DFT results

Calculations on NaRa3SbO6 in #15 with r²SCAN yield a net magnetic moment of 0.00 μB per atom.
Calculations on Tl2CdCl4 in #11 with r2SCAN+rVV10 yield a volume of 29.9 Å³ per atom.
With r²SCAN, we obtain for Br|Ge2|H at −2.2% strain with 15×10¹² electrons per cm² a Stark shift of the gap of 26 meV.
With HSE, we obtain for PbTi3O8 in P-421m a theoretical least direct gap of 2.79 eV.
With PET-MAD, on structures that it relaxed and DFT didn't, we obtain for the (110) Zr2Rh2Pb surface in #127 (remark: on the Zr side of (110), nearest to Rh and Zr) a barrier to splitting adsorbed N2 by a learned potential, which relaxed the structures of 0.38 eV and an energy of N2's fragments side by side by a learned potential, which relaxed the structures of -2.97 eV.
With a Pourbaix diagram (r2SCAN, with tabulated energies of ions and oxides), we obtain for Tb2ThAl6 in #191 (pH: 7) a driving force to decompose in water at pH 7 and 0 V of 4.64 eV per atom, a share of its atoms other than O and H that dissolve or leave as gas at pH 7 and 0 V of 22 % and a volume of the solids with oxygen that it turns into at pH 7 and 0 V, over its own of 1.7.
With r²SCAN, we obtain for the (105) YThN2 surface in #141 a surface energy of 1.43 J/m².
With r2SCAN+rVV10, we obtain for the (010) AlSbO4 surface in #30 a surface energy of 2.26 J/m².
With GGA-PBE, we obtain for the (110) BaNiS2 surface in #129 (spin-restricted) a surface energy of 0.39 J/m².
Calculations on Mg-doped (10^16.5 cm⁻³) cubic GaN alloyed with 30% cubic AlN and grown at 960 °C with an anion share of 1 with VASP (PBEsol with hybrid band edges) yield an acceptor level of 0.222 eV.
Calculations on the (101) ZrRuSi surface in #62 with PET-MAD, on structures that it relaxed and DFT didn't (remark: on (101), nearest to Si) yield an energy of N2's fragments side by side by a learned potential, which relaxed the structures of -0.69 eV.
Calculations on Cu/In co-doped ZnTe (Cu: 10^20.7 cm⁻³, In: 10^20.5 cm⁻³, growth temperature: 1000 °C, anion share: 1) with our DFT code (r2SCAN) yield a log10 of the holes per cm³ of 20.29, a log10 of the compensating charge per cm³ of 20.04, a log10 of the solubility per cm³ of 20.88 and a supersaturation of -0.164 eV.
With our DFT code (PBEsol), we obtain for Si: the Si(001) surface with 1 Cl and 2 F added, and 1 Si removed, structure 557da7 an energy from the start of -0.72 eV.
With r2SCAN+rVV10, we obtain for BaMg2Bi2 in #164 a volume of 33.8 Å³ per atom. Experimentally, it has a volume of 33.63 Å³/atom (diffraction).
With HSE (25% exact exchange in Si, 33% in Ge) defect energies with mass action, we obtain for germanium (dopant: gallium, concentration: 10^19.9 atoms/cm³, growth temperature: 850 °C) (remark: an upper limit) a log10 of the compensating charge per cm³ of 12.
Calculations on rock salt YS with r²SCAN yield a density of 4.76 g/cm³, a cohesive energy of 5.80 eV/atom and a states at Fermi level of 0.45 per eV per atom. When YS (Fm-3m) is measured, the density is 4.92 g/cm³ (cubic).
Calculations on CsAu in #225 with the study of doping limits (r2SCAN, against HSE06's band edges) yield a p-type doping limit above the valence-band top of 2.21 eV, a n-type doping limit below the conduction-band bottom of -0.64 eV and a lower doping limit of -0.64 eV.
Calculations on ThCo2GaGe in #129 with r²SCAN yield a largest atomic moment of 1.02 μB, a magnetisation of 0.00 T, a size of the spin polarisation at Fermi level of 0.0 % and a lead of parallel spins over the best other order of -25 meV per magnetic atom.
Calculations on AlB2-type ThAl2 with r2SCAN+rVV10 yield a theoretical band gap of 0.00 eV.
With r²SCAN, we obtain for Cu5Zn6S9 in #156 a volume of 17.8 Å³ per atom.
With r²SCAN, we obtain for CsYMgSe3 in #63 a net magnetic moment of 0.00 μB per atom.
With GGA-PBE, we obtain for Zr Σ7(21-30) GB + Ge a boundary energy of 0.364 J/m², a segregation energy of -0.564 eV per solute, a segregation energy of the least bound solute of -0.564 eV and a boundary expansion of 0.412 Å.
With r²SCAN, we obtain for Pd2ZrAl in #166 a net magnetic moment of 0.00 μB per atom.
Calculations on NaYTa2N4 in #10 with GGA-PBE yield a net magnetic moment of 0.00 μB per atom.
Calculations on β-GaS in P63/mmc with r2SCAN+rVV10 yield a net magnetic moment of 0.00 μB per atom.
With VASP (PBEsol), we obtain for mercury-doped InP (dopant concentration 2×10¹⁶/cm³, strain +0.6%) (remark: the next with an even envelope) a splitting to the next level of 25.8 meV.
With optB86b-vdW, we obtain for ZrTeSe in #156 a barrier to sliding of 3.66 meV/Å².
Calculations on BAs in #160 with DD-r2SCANH with spin-orbit coupling yield an excess of the least direct gap over the band gap by DD-r2SCANH of 1.42 eV.
With our DFT code (PBE, five facets), we obtain for ZrRu (B2) for Ru richness = 0 a mean surface stress of 1.39 N/m.
With G₀W₀@r2SCAN, we obtain for GeS in #14 a theoretical band gap by G0W0 of 1.85 eV. When GeS (Pnma) is measured, the band gap is 1.77 eV (298 K).
With r²SCAN, we obtain for NdNiBN in #129 a volume of 12.4 Å³ per atom.
With r²SCAN, we obtain for Heusler Ni2ZrGa in Fm-3m a volume of 13.9 Å³ per atom. In the lab, Ni2ZrGa (Fm-3m) shows a volume of 14.21 Å³/atom (diffraction).